First-principles data

Compound  Symmetry  Method  Volume [Å³/atom]  experiment
C15H16O3S  Pc  r2SCAN+rVV10  8.9  -
Cl6MnPb2  P4_2/mnm  r2SCAN+U+rVV10  29.1  -
AlGa7La2  P-4m2  r2SCAN  20.4  -
Ni2GeP  Pbcm  r2SCAN  13.0  -
MnVTe4  P2/m  r2SCAN+rVV10  26.7  -
MnNi4Y  F-43m  r2SCAN  13.6  -
Ag2BaGaSe4  I222  r2SCAN+rVV10  25.4  -
BiNi2Sn  Pmmn  r2SCAN  18.0  -
cubic antiperovskite GeOSr3  Pm-3m  r2SCAN+rVV10  25.3  GeOSr3 (Pnma): volume 25.73 Å³/atom (diffraction)
Hf3NiGe3  C2/m  r2SCAN  16.9  -
KDP-type AsH6NO4  -  r2SCAN  9.2  volume 9.53 Å³/atom (diffraction)
Ge2MnO7Ra2  P-42_1m  r2SCAN+U  17.5  -
Y3Si2O8Cl  Pnma  r2SCAN  13.4  volume 13.45 Å³/atom (diffraction)
SrIr2In3  Cmcm  r2SCAN  22.2  -
Br3H3NSc  P-1  r2SCAN+rVV10  19.1  volume 19.62 Å³/atom (293 K, diffraction)
InMn2O6Sc  R3  r2SCAN+U  11.2  -
Ca3MgSc3Se8  R-3m  r2SCAN  24.0  -
AcAl3B4O12  R32  r2SCAN  9.5  -
Cu4PtSc  F-43m  r2SCAN  13.3  -
MgNa2Po2  Ibam  r2SCAN+rVV10  32.6  -
Cs2WBr4F2  I4/mmm  r2SCAN+U+rVV10  32.1  -
AlAu2BaGe  P4/nmm  r2SCAN  22.6  -
CeCs2La2S6  C2/m  r2SCAN+rVV10  34.1  -
Ba2Br3Cl  Pn-3m  r2SCAN+rVV10  36.3  -
CuLa2O12Sr2Ti3  P4/mmm  r2SCAN+U  12.7  -
Tl2Zn3TcF12  R-3m  r2SCAN  16.0  -
AuCu2Zn3  Cmmm  r2SCAN  13.6  -
Br6CuKOs  P312  r2SCAN+rVV10  29.8  -
H7KMg2Na2  I4/mmm  r2SCAN+rVV10  12.4  -
Nb13V3  Amm2  r2SCAN  17.4  -
AuHfZn4  P6/mmm  r2SCAN  15.8  -
NiO4TcZn  P1  r2SCAN+U  10.8  -